Simulation summary

formula	space group	case	observed	method	remark	result
Ba4MgCd3	Im-3m	-	-	PET-OMat-S (machine-learned potential)	-	V/N 39.6 Å³ per atom
Mg₃HfPd₄(110) surface	P4/mmm	9.2 Å film	-	GGA-PBEsol	-	surface energy per unit area 1.33 J m⁻²
Ag₄Al(101) surface	I4/m	10.2 Å film	-	BLYP	doubtful: it includes the strain energy of another functional's geometry	surface energy per unit area 0.45 J m⁻²
PdCr₂Te₄	I4₁/amd	-	-	PBEsol+DMFT	-	largest persistent d-electron local moment in the paramagnet 3.179 μ_B; highest instantaneous on-site magnetic moment of the d electrons 3.429 μ_B
Ag2HgI4	I-42m	(101) surface, 17.0 Å film	Ag2HgI4 (I-4): band gap = 2.45 eV (nanostructure, diffuse reflectance)	HSE	-	theoretical minimum direct energy gap 2.561 eV
VRuAg2	P4/nmm	(100) surface, 8.8 Å film	-	rev-vdW-DF2	-	density of states within about 0.2 eV of the Fermi energy 0.499 states/eV per atom
Hf₄TiC₅(100) surface	I4/m	10.8 Å film	-	SG4	-	density of states within about 0.2 eV of the Fermi energy 0.196 states/eV per atom
MgCdHg₂Te₄(11-20) surface	R3m	4.6 Å film	-	HSE12	-	CBM depth below vacuum 3.20 eV
Ge₂As₂Te₅	P-3m1	tungsten at the arsenic position (W_{As}), 1 in 8	-	r2SCAN+rVV10	-	total spin magnetic moment of the cell 2.999 μ_B; maximum site-projected spin moment 1.845 μ_B
Zr2InN	P63/mmc	C substituting for N, 1 in 8	-	HSE	-	energy of substitution 1.13 eV
In2VO5	Cmcm	(001) surface, 5.1 Å film	-	GGA-PBEsol	-	total magnetic moment per atom 0.07 μB/atom
Pd₂In(001) surface	Pnma	8.2 Å film	-	r²SCAN	-	surface energy per unit area 1.32 J m⁻²